When Sc2Zr5O13 in No. 146 is calculated with DFT (r2SCAN), the lowest principal piezoelectric d coefficient (E ∥ polar axis) is -2.7 pC/N, the max. thickness-shear k² is 2.0 %, the max. clamped-film piezoelectric constant e31,f is 0.90 C/m² and the (e31,f²/ε)_max is 2.3 GPa.

We ran the bands' velocities (r2SCAN, with PBEsol's spin-orbit correction) on Pd2Te3 in No. 166 and found that its unscreened free-carrier plasma energy (r2SCAN meta-GGA, any SOC correction included) is 4.05 eV.

We ran DD-r2SCANH with spin-orbit coupling on Ba3Si2As4 in No. 15 and found that its calculated band gap E_g is 1.51 eV.

When Li2SiS3 in No. 36 is calculated with strained cells' levels (r2SCAN, without spin-orbit coupling), the deformation potential E_def of the valence band is 2.3 eV.

When o-CsCu5S3 is calculated with an optimally tuned hybrid with spin-orbit coupling, the calculated band gap E_g is 1.40 eV. In experiments on CsCu5S3 (Pmma), the band gap is 1.41 eV (UV-vis diffuse reflectance).

When Mg2SnS4 in No. 62 is calculated with hybrid DFT (HSE06), the net magnetization is 0.00 μB/atom.

When Sc3AgS in No. 62 is calculated with phonons alone in r2SCAN, at 300 K, the electron λ_mfp (300 K, r2SCAN) is 3.4 nm.

When BaAg2GeS4 in No. 152 is calculated with DFT (r2SCAN), the mass density is 4.68 g/cm³, the energy relative to competing phases is -29 meV/atom and the atomisation energy per atom is 3.85 eV atom⁻¹. Experimentally, BaAg2GeS4 (tetragonal, I-42m) has a density of 4.898 g/cm³ (calculated from X-ray cell).

We ran r2SCAN+rVV10 on AgZn3GaS5 in No. 1 and found that its formation energy per atom is -0.82 eV atom⁻¹.

We ran DFT (r2SCAN) on a (0001)-oriented surface of Ni2Se3 in No. 163 and found that its surface energy per unit area is 0.42 J m⁻².

When tetragonal BaWO4 is calculated with AMSET without the carriers' screening of phonons (r2SCAN's bands fitted to HSE06's, with spin-orbit coupling), the Fröhlich scattering fraction for electrons in the impurity-free crystal at 900 K is 99 %, the thermoelectric power factor (PF) anisotropy ratio, best/worst axis, with electron doping optimised for the best axis (AMSET, T = 900 K) is 3.6, the maximum n-type power factor along the best axis at 900 K (AMSET) is 2.0 μW/(cm K²), the electrical conductivity at an electron concentration of 10¹⁹ cm⁻³ and 900 K (AMSET) is 0.00 S/cm and the μ_n from AMSET at 900 K and 10¹⁹ electrons/cm³ is 0.0 cm2/V·s.

We ran DFT (r2SCAN) on Fe2TiO5 in No. 15 and found that its maximum atomic magnetic moment μ_max is 3.68 μB, its μ_0M_s is 0.00 T and its lowest energy among non-FM spin configurations, referenced to FM is -237 meV per magnetic atom.

We ran r2SCAN+rVV10 on CaMg2As2 in No. 164 and found that its formation energy per atom is -1.14 eV atom⁻¹.

We ran DFT (r2SCAN) on YRhIn5 in No. 123 and found that its rigidity modulus is 40 GPa and its Young's modulus is 102 GPa.

We ran DFT (r2SCAN) on K4CdP2 in No. 166 and found that its formation energy per atom is -0.47 eV atom⁻¹.

When NaTi(HPO4)(PO4) in No. 7 (temperature: 300) is calculated with Boltzmann equation in r2SCAN+U, the average lattice thermal conductivity at 300 K (r2SCAN+U) is 2.51 W m⁻¹ K⁻¹, the minimum over directions of the lattice thermal conductivity κ_l at 300 K from Boltzmann transport using r2SCAN with a Hubbard U correction is 1.76 W m⁻¹ K⁻¹, the ratio of maximum to minimum directional lattice thermal conductivity at 300 K from the Boltzmann transport equation with r2SCAN+U is 2.04, the mean relative phonon linewidth at 300 K (BTE, r2SCAN+U) is 2.70 % and the proportion of κ_lat due to intermode phonon tunnelling at 300 K (Boltzmann transport, r²SCAN+U) is 24.00 %.

We ran DD-r2SCANH with spin-orbit coupling on CuMgGaTe3 in No. 8 and found that its DD-r2SCANH minimum direct gap minus fundamental gap is 0.09 eV.

We ran DFT (r2SCAN) on a (10-10)-oriented surface of Sc3P2Te in No. 194 and found that its surface energy per unit area is 0.90 J m⁻².

When a (0001)-oriented surface of BaGa2O4 in No. 173 is calculated with DFT (r2SCAN), the surface energy per unit area is 0.97 J m⁻².

We ran r2SCAN+U on calcium-ferrite-type NaFeSnO4 and found that its volume is 11.4 Å³ per atom.

When AlSiCN in No. 156 is calculated with DFT (r2SCAN), the r2SCAN Boltzmann-transport lattice thermal conductivity κ_l along the best-conducting direction at 300 K is 335.00 W m⁻¹ K⁻¹.

We ran DFT (r2SCAN) on TiMn in No. 221 and found that its formation energy per atom is -0.12 eV atom⁻¹.

We ran r2SCAN with the coupling to phonons on Ni5Al6 in No. 71 and found that its Sommerfeld constant from r2SCAN with any spin-orbit coupling correction included is 13.31 mJ/(mol K²).

When orthorhombic perovskite CaIrO3 is calculated with r2SCAN, for the best-conducting or the mean polarisation, the energy of the first plasmon for the polarisation of highest conductivity or averaged over polarisations is 1.33 eV.